Compound	Space group	System	observed	Theory	Result
TlAuI2	C2/m, No. 12	uniaxially strained by +0.5% along [001]	-	DD-r2SCANH	calculated band gap 3.04 eV
Ag	R-3m, No. 166	-	Ag (Fm-3m): volume 17.06 Å³/atom (diffraction)	optPBE-vdW	volume per atom 18.1 Å³/atom
Y2MoNbSi2	P-4m2	-	-	PET-OMat-S (machine-learned potential)	lowest optical phonon frequency at Γ (imaginary shown as negative) 125.4 1/cm
Co2Ge2STe3	R3m	-	-	PBEsol	enthalpy of formation -0.10 eV per atom